We ran DFT-PBE on a neutral vacant Te site (Va_{Te}) in a sheet of HfSTe (+2.4% in-plane biaxial strain, 36-atom supercell, referenced to the pure elements) (remark: doubtful: it includes the strain energy of another functional's geometry) and found that its ΔE_f is 2.12 eV.
When AlInGa2SbAs3 (Pm, no. 6) is calculated with hybrid DFT (HSE06), the calculated bandgap energy is 1.13 eV.
When a neutral Mg vacancy (6-fold site) in Mg3Sb2 (P-3m1) (45-atom cell, Sb-rich) is calculated with SCAN (remark: doubtful: it includes the strain energy of another functional's geometry), the ΔE_f is 1.35 eV.
When the neutral vacancy (Va_{Si}) (site 3 of 4) in Si (silicon) (C2/m, no. 12) (supercell size: 48 atoms) is calculated with hybrid DFT (HSE06) (remark: doubtful), the total magnetization of the cell is 0.002 Bohr magnetons.
We ran rSCAN on an Al-on-Si substitution (Al_{Si}) (site 1 of 2) in alpha-silicon nitride (P31c, no. 159) (1 of 12 replaced) and found that its calculated largest spacing between adjacent energy levels near the Fermi level is 5.347 eV and its calculated electronic gap between occupied and empty levels is 0.000 eV. In experiments on undoped Si3N4 (P31c), the optical gap is 5.6 eV (powder, diffuse reflectance edge).
When a neutral vacant In site (Va_{In}) (site 5 of 6) in ordered InAs0.75Sb0.25 (Cm, no. 8) (supercell size: 32 atoms) is calculated with DFT (LDA), the calculated electronic gap between occupied and empty levels is 0.000 eV.
When a (11-20) slab of InGaAlP3 (P3m1, no. 156) (t_film = 4.0 Å) is calculated with PBE+D3, the electron affinity (EA) is 3.72 eV.
When a neutral Cu interstitial (Cu_{i}) in LiMnF3 (P6322, no. 182) (supercell size: 30 atoms) is calculated with DFT-PBE (remark: not the ground state), the maximum atomic displacement in the host lattice is 0.214 angstrom.